Simulation summary

tetragonal SrCuBiTe [P4/nmm, tetragonal] by DFT-PBE -> volume per atom 28.2 A^3/atom
cubic Pd₉Al₁₆ [Fm3̄m, cubic] by DFT-r2SCAN -> volume per atom 16.6 A^3/atom
Nb2GaSb3 [P-4m2] by DFT-PBEsol -> volume per atom 19.9 A^3/atom
zinc-blende MgSe [F-43m] by r2SCAN+rVV10 -> volume per atom 26.1 A^3/atom
trigonal CaMn₂Bi₂ [P3̄m1, trigonal] by DFT-r2SCAN -> volume per atom 28.2 A^3/atom
hexagonal SmIr₃B₂ [P6/mmm, hexagonal] by DFT-r2SCAN -> volume per atom 13.6 A^3/atom
orthorhombic Tl₂TiO₃ [Cmcm, orthorhombic] by DFT-r2SCAN -> volume per atom 17.0 A^3/atom
monoclinic PdSeO₃ [P2₁/m, monoclinic] by r2SCAN+rVV10 -> volume per atom 15.0 A^3/atom; vs experiment: volume = 15.14 Å³/atom (193 K, diffraction)
orthorhombic YGeTe₄ [Cmcm, orthorhombic] by r2SCAN+D4 -> volume per atom 32.1 A^3/atom
rhombohedral ScCl₃ [R3̄, rhombohedral] by rev-vdW-DF2 -> volume per atom 25.6 A^3/atom; vs experiment: volume = 26.11 Å³/atom (293 K, diffraction)
trigonal LuScAu₂Ge₂ [P3m1, trigonal] by DFT-r2SCAN -> volume per atom 19.3 A^3/atom
SrZn2As2 [I4/mmm], no spin by DFT-r2SCAN -> volume per atom 21.7 A^3/atom
hexagonal Ti₆RuPb₂ [P6̄2m, hexagonal] by DFT-r2SCAN -> volume per atom 18.5 A^3/atom
orthorhombic ZrP₃ [Pnma, orthorhombic] by DFT-r2SCAN -> volume per atom 16.8 A^3/atom
tetragonal RbF₂ [I4/mmm, tetragonal] by r2SCAN+rVV10 -> volume per atom 18.6 A^3/atom
orthorhombic PaUCo₂ [Pmma, orthorhombic] by DFT-r2SCAN -> volume per atom 18.0 A^3/atom